Ti4SnGeAs2Te4 [I-42m]
functional: PBEsol+DMFT
calculated E_g: 0.00 eV

Ba2LaNbO6 [R-3], +1.6% biaxial strain in the (0001) plane
functional: r2SCAN meta-GGA
lattice parameter a: 6.257 Å
c-axis lattice parameter: 14.58 Å
density: 6.073 g/cc
mean NN distance: 2.202 Å
smallest first-neighbour distance of niobium: 2.013 Å
longest Nb–X distance (X = first-shell neighbor): 2.013 Å

TaTiZn [P4/nmm, tetragonal]
functional: r2SCAN meta-GGA
cell volume per atom: 16.5 Å3/atom

RuIr2 [Immm, orthorhombic]
functional: HSE06 hybrid DFT
calculated E_g: 0.00 eV

VWS2Se2 [P-6m2, hexagonal]
functional: r²SCAN+D3(BJ)+SOC
magnetization M: 0.16 μB/atom

Al2In4As3Sb3 [P3m1, trigonal]
functional: PET-MAD-S 1.6 (machine-learned potential)
C44: 23.03 GPa
ν_H: 0.292
calculated Vickers hardness (empirical relation): 3.791 GPa
speed of sound (longitudinal, polycrystalline): 4.068 km s⁻¹
S-wave velocity of the polycrystalline material: 2.205 km s⁻¹
Debye temperature derived from elastic moduli: 236.9 K

Ta3W2Ru [P4/mmm]
functional: r²SCAN+rVV10
density of states within about 0.2 eV of the Fermi energy: 0.483 states/eV per atom

beta-GaCo, ε_biax = +3% in the (111) plane
functional: r2SCAN meta-GGA
wavenumber of the lowest-lying optical phonon at the Brillouin zone centre (negative if imaginary): 202.2 cm^-1

TiW [P4/nmm]
functional: SG4
density of states within about 0.2 eV of the Fermi energy: 1.450 states/eV per atom
⟨v_F⟩: 3.256 10⁵ m/s

Sc2PC [R-3m, rhombohedral]
functional: N12
in-plane ρ_0 × λ (⊥ c): 10.04 10⁻¹⁶ Ω m²
ρ_0 × λ (∥ c): 37.25 10⁻¹⁶ Ω m²

WScY5O12 [P1, triclinic]
functional: r2SCAN meta-GGA
cell volume per atom: 13.2 Å3/atom

Cu3Au2 [I4/mmm, tetragonal], 3 GPa
functional: HSE06 hybrid DFT
calculated E_g: 0.00 eV

Hg3Mg3Se5Te [P3m1]
functional: GGA-PBEsol
bulk modulus: 47 GPa

Pb2Tl2S3 [C2/m, monoclinic], ε_biax = +1% in the (001) plane
functional: rVV10
cell volume per atom: 29.6 Å3/atom

Al4PAs3 [Pmm2, orthorhombic], under uniaxial strain of -4.5% in the [001] direction, other dimensions fixed
functional: evGW@r²SCAN
calculated lowest direct band-gap energy E_dir: 1.925 eV

Al3P2Sb [I-4m2, tetragonal], [001] axis strained uniaxially by -1%
functional: QSGW
calculated lowest direct band-gap energy E_dir: 2.244 eV

Zr2N [I4_1/amd, tetragonal]
functional: GGA-PBEsol
ρ_0 × λ (∥ c): 22.62 10⁻¹⁶ Ω m²
relative energy E_rel (reference: P42/mnm structure): 2.16 meV atom⁻¹

Mg4SnGe3N8 [P1]
functional: HSE06 hybrid DFT
calculated E_g: 3.53 eV

RuTi2Zr2 [R-3m, rhombohedral]
functional: MACE-MPA-0 (machine-learned potential)
isotropic shear modulus μ (Hill approximation): 39.50 GPa
Hill Young's modulus E_H: 107.6 GPa
C11: 166.8 GPa
C12: 101.6 GPa
C13: 107.3 GPa
C33: 208.5 GPa

SiSb2S4 [R-3m]
functional: r²SCAN+rVV10
E_form: -0.20 eV atom⁻¹

MnCuGdGe2 [I-4m2, tetragonal]
functional: HSE06 hybrid DFT
S-wave velocity of the polycrystalline material: 2.700 km s⁻¹
Debye temperature derived from elastic moduli: 339.1 K

LuCu4In [F-43m]
functional: PET-MAD-S 1.6 (machine-learned potential)
wavenumber of the lowest-lying optical phonon at the Brillouin zone centre (negative if imaginary): 121.9 cm^-1

ZnCoRhTa [I-4m2, tetragonal], 10 GPa
functional: r2SCAN meta-GGA
lattice parameter a: 3.958 Å
c-axis lattice parameter: 6.665 Å
density: 12.98 g/cc
mean NN distance: 2.587 Å
smallest first-neighbour distance of rhodium: 2.587 Å
longest Rh–X distance (X = first-shell neighbor): 2.799 Å

Mg2Y2AgAu3 [I4mm]
functional: PET-OMAD-S (machine-learned potential)
cell volume per atom: 20.0 Å3/atom

CdMgCs2AsP [I2_12_12_1, orthorhombic]
functional: HSE06 hybrid DFT
E_form: -0.59 eV atom⁻¹

AlGa3 [Pm-3m, cubic]
functional: r2SCAN meta-GGA
density: 5.744 g/cc
mean NN distance: 2.890 Å
lattice parameter a: 4.087 Å
mean bond length between the Ga site and its 12 nearest neighbours: 2.890 Å

AlLuB2O6 [R-3, rhombohedral]
functional: PET-OMAD-S (machine-learned potential)
wavenumber of the lowest-lying optical phonon at the Brillouin zone centre (negative if imaginary): 148.3 cm^-1
direction-averaged lattice contribution to the thermal conductivity at 300 K: 8.879 W m-1 K-1
phonon thermal conductivity perpendicular to the c-axis at 300 K: 8.924 W m-1 K-1
lattice contribution to the c-axis thermal conductivity at 300 K: 8.790 W m-1 K-1
κ_l,avg (300 K, no isotope scattering): 8.940 W m-1 K-1

AgScS2 [P3m1, trigonal]
functional: TPSS
cell volume per atom: 21.0 Å3/atom

strontium zincate [P3_121, trigonal]
functional: AM05
cell volume per atom: 15.2 Å3/atom
measured: SrZnO2 (Pnma): volume = 13.90 Å³/atom (diffraction)

ZnBeSi2As4 [I-4, tetragonal]
functional: N12
Debye temperature derived from elastic moduli: 424.8 K

TlWOI3Br [Cm, monoclinic]
functional: optB86b-vdW
density of states within about 0.4 eV of the Fermi energy: 0.549 states/eV per atom

ZnCu2I4 [I-42m, tetragonal], [100] axis strained uniaxially by +2%
functional: GGA-PBEsol
cell volume per atom: 30.0 Å3/atom